Simulation summary

LuCo₅ (P6/mmm) by r2SCAN -> maximum local magnetic moment 1.86 μ_B, J_s 1.17 T, unsigned degree of spin polarisation at E_F 77 %, energy by which FM order is favored over the best competing order 84 meV per magnetic atom
NaMnBi (P4/nmm) by r2SCAN -> maximum local magnetic moment 4.27 μ_B, J_s 0.00 T, energy by which FM order is favored over the best competing order -282 meV per magnetic atom; vs experiment: ordered moment 4.58 μB (PbFCl type, for Mn, extrapolated to 0 K)
RaMnO₂ (Cmce) by r2SCAN+U -> maximum local magnetic moment 3.86 μ_B, J_s 0.00 T, energy by which FM order is favored over the best competing order -159 meV per magnetic atom
Sr₂MnAs₂ (Ibam) by r2SCAN+rVV10 -> maximum local magnetic moment 3.97 μ_B, J_s 0.00 T, energy by which FM order is favored over the best competing order -225 meV per magnetic atom
Ag₂CoCrO₄ (P3̄m1) by r2SCAN+U -> maximum local magnetic moment 2.40 μ_B, J_s 0.00 T, energy by which FM order is favored over the best competing order -21 meV per magnetic atom
CaCr₂O₄ (Cmcm) by r2SCAN+U -> maximum local magnetic moment 2.36 μ_B, J_s 0.00 T, energy by which FM order is favored over the best competing order -29 meV per magnetic atom; vs experiment: CaCr2O4 (Pnma): ordered moment 2.88 μB (for Cr, 1.5 K, neutron powder diffraction)
SrCuFeS3 (Cmcm) by r2SCAN -> maximum local magnetic moment 3.76 μ_B, J_s 0.00 T, unsigned degree of spin polarisation at E_F 0.0 %, energy by which FM order is favored over the best competing order -53 meV per magnetic atom
Cs₅Cu₄O₉ (Imm2) by r2SCAN (remark: the magnetic order is undecided) -> maximum local magnetic moment 0.90 μ_B, J_s 0.03 T, energy by which FM order is favored over the best competing order 0.0 meV per magnetic atom
U₄BeBN₂ (R3m) by r2SCAN (remark: the magnetic order is undecided) -> maximum local magnetic moment 1.95 μ_B, J_s 0.58 T, unsigned degree of spin polarisation at E_F 31 %, energy by which FM order is favored over the best competing order 2 meV per magnetic atom
InCr₃S₆ (R3) by r2SCAN -> maximum local magnetic moment 2.82 μ_B, J_s 0.57 T, energy by which FM order is favored over the best competing order 20 meV per magnetic atom
ScUS3 (Cmcm) by r2SCAN -> maximum local magnetic moment 2.44 μ_B, J_s 0.00 T, energy by which FM order is favored over the best competing order -16 meV per magnetic atom
VCl3 (R-3c) by r2SCAN+rVV10 -> maximum local magnetic moment 1.77 μ_B, J_s 0.28 T, unsigned degree of spin polarisation at E_F 100 %, energy by which FM order is favored over the best competing order 27.7 meV per magnetic atom
NaTl2FeF6 (Fm-3m) by r2SCAN+U -> maximum local magnetic moment 4.09 μ_B, J_s 0.00 T, energy by which FM order is favored over the best competing order -1 meV per magnetic atom
Sr3Co2O5Cl2 (Immm) by r2SCAN+U+rVV10 -> maximum local magnetic moment 2.81 μ_B, J_s 0.00 T
Sc3Co4Al (R-3m) by r2SCAN -> maximum local magnetic moment 0.96 μ_B, J_s 0.00 T, unsigned degree of spin polarisation at E_F 0.0 %
CoNbTe₂ (Pmna) by r2SCAN+rVV10 -> maximum local magnetic moment 1.16 μ_B, J_s 0.00 T, unsigned degree of spin polarisation at E_F 0.0 %, energy by which FM order is favored over the best competing order -8 meV per magnetic atom